Task: estimate the DFT (r2SCAN) result for the (30-32) surface of HfIrSn [P-62m].
Answer: surface energy γ 1.48 J m-2

Task: estimate the DFT (r2SCAN) result for orthorhombic MnFeNi2B4 (110) [Pmm2].
Answer: surface energy γ 2.05 J m-2

Q: What does HSEsol give for NiAs-type magnesium telluride?
A: The heat of formation is -1.01 eV/atom.
As measured, MgTe (wurtzite, P63mc) has a formation enthalpy of -209.2 kJ/mol (298 K).

Q: What does DFT (r2SCAN) give for tetragonal Eu2AgInAs2H2 [P-4m2]?
A: The G is 26 GPa and the tensile modulus is 66 GPa.

Q: What does r2SCAN+rVV10 give for tetragonal K2ZnSnTe4 [I-42m]?
A: The average volume per atom is 32.6 Å^3/atom.

Task: estimate the Boltzmann transport in two models of scattering (r2SCAN's bands fitted to HSE06's, with spin-orbit coupling) result for tetragonal K2Pd [I4/mmm].
Answer: two-signed S(600 K) 13 uV/K

Task: estimate the DFT (r2SCAN) result for rhombohedral Pt3Tl2Se2 [R-3m].
Answer: bulk elastic modulus 34 GPa

Q: What does Boltzmann equation in PET-OMat, on a structure that the potential relaxed and DFT didn't give for hexagonal iron oxyfluoride (FeOF) [P-6m2] (temperature: 300, grain: 50)?
A: The directionally averaged lattice contribution to the thermal conductivity at 300 K (MLFF + BTE) is 15.23 W m⁻¹ K⁻¹, the κph at 300 K along the most thermally conductive direction, from the BTE using a machine learning potential (MLP) is 22.74 W m⁻¹ K⁻¹, the lowest directional lattice thermal conductivity at 300 K from the Boltzmann transport equation with a machine-learning interatomic potential is 11.48 W m⁻¹ K⁻¹, the max-to-min anisotropy ratio of the phonon thermal conductivity at 300 K from BTE calculations with a machine-learned force field is 1.98, the isotopically pure mean κL at 300 K (MLIP, BTE) is 15.26 W m⁻¹ K⁻¹ and the average fractional linewidth Γ/ω at T = 300 K from the phonon BTE with an ML potential is 2.72 %.

Q: What does r2SCAN+U give for rhombohedral barium calcium tungstate (Ba2CaWO6) [R-3]?
A: The heat of formation is -3.07 eV/atom.

Q: What does r2SCAN+U give for trigonal YbMg8V3O12 [P-3m1]?
A: The crystal density is 5.01 g cm⁻³ and the formation energy ΔEcp relative to the most competing phases is 55 meV atom⁻¹.

Q: What does r2SCAN+rVV10 give for cubic strontium fluoride?
A: The average volume per atom is 16.0 Å^3/atom.
When SrF2 (Fm-3m) is measured, the volume is 15.54 Å³/atom (diffraction).

Q: What does DFT (r2SCAN) give for rhombohedral HfMo6S8 [R-3]?
A: The average volume per atom is 17.4 Å^3/atom.